Calculations on ordered Mg0.25Cd0.75S (space group R3m, No. 160) with mBEEF yield a calculated electronic band gap of 2.19 eV.
With DFT-HSE06, we obtain for ordered In0.8Al0.2P0.6Sb0.4 (space group Imm2, No. 44) (constrained to the In4AlAs3Sb2 lattice) a calculated electronic band gap of 0.40 eV.
Calculations on La2NiO2 (space group I4/mmm, No. 139) (constrained to the La2NiN2 lattice) with DFT-PBEsol yield a calculated electronic band gap of 0.00 eV.
Calculations on Ba4GeS5 (space group I4, No. 79) (under 2 GPa) with rSCAN yield a calculated electronic band gap of 2.34 eV.
Calculations on ZnSe (space group P42/mnm) with LDA (VWN) yield a calculated electronic band gap of 1.17 eV. As measured, ZnSe (F-43m) has a band gap of 2.8 eV (0 K).
Calculations on ordered CsSr0.5Ca0.5Br3 (space group Fm-3m, No. 225) with DFT-HSE06 yield a calculated electronic band gap of 5.45 eV.
With rVV10, we obtain for Ca2Zn3O5 (space group R3m) a calculated electronic band gap of 1.18 eV.
Calculations on ordered Mg0.5Zn0.5S0.25Te0.75 (space group Cm, No. 8) with DFT-r2SCAN yield a calculated electronic band gap of 1.64 eV.
Calculations on CdGaZr4 (space group I422, No. 97) (uniaxial strain ∥ [110]: +2%, transverse dimensions constant) with r2SCAN+SOC yield a calculated electronic band gap of 0.00 eV.
With DFT-HSE06, we obtain for ordered Cd0.5Mg0.5S0.5Se0.5 (space group Pmm2, No. 25) a calculated electronic band gap of 2.64 eV.
With PBE0-1/3, we obtain for RaPtBr6 (space group R-3m) a calculated electronic band gap of 3.34 eV.
With r2SCANh, we obtain for In6PSb5 (space group C222, No. 21) (under 1 GPa) a calculated electronic band gap of 0.64 eV.
With DFT-HSE06, we obtain for alpha-GeSe (space group Pnma) a calculated electronic band gap of 1.43 eV. In experiments on it, the band gap is 1.08 eV (powder, optical reflectance).
With DFT-r2SCAN, we obtain for IrPtZnZr (space group I-4m2, No. 119) a calculated electronic band gap of 0.00 eV.
Calculations on Be5Ti (space group P6/mmm, No. 191) (constrained to the Be5Hf lattice) with HISS yield a calculated electronic band gap of 0.00 eV.
Calculations on SnSi4Ge2C (space group Pm) (+1% biaxial strain in the (001) plane) with DFT-r2SCAN yield a calculated electronic band gap of 0.00 eV.
Calculations on S5Ta2 (space group C2/m, No. 12) with DFT-PBEsol yield a calculated electronic band gap of 0.00 eV.
With DFT-HSE06, we obtain for ordered In0.2Ga0.6Al0.2Sb (space group R3m, No. 160) ((0001) in-plane biaxial strain of -1%) a calculated electronic band gap of 0.52 eV.
With r2SCAN+SOC, we obtain for CoNiSc2Zn2Zr2 (space group I4mm, No. 107) a calculated electronic band gap of 0.00 eV.
Calculations on HRhSe2 (space group Pmn21, No. 31) (constrained to the HRhS2 lattice) with r2SCAN+D3(BJ) (remark: doubtful: the gap is so narrow that the bands may be crossed or inverted) yield a calculated electronic band gap of 0.10 eV.
Calculations on B4N3P (space group Cm, No. 8) ((001) in-plane biaxial strain of -0.5%) with DFT-HSE06 yield a calculated electronic band gap of 1.85 eV.
With SCAN, we obtain for HfRuCuSi2 (space group I-4m2) (+0.75% biaxial strain in the (001) plane) a calculated electronic band gap of 0.00 eV.
With HSE06+D3(BJ), we obtain for BrOY (space group R-3m, No. 166) a calculated electronic band gap of 4.88 eV.
With evGW@r2SCAN, we obtain for Ca5MgSSe5 (space group Cm, No. 8) a calculated electronic band gap of 4.45 eV.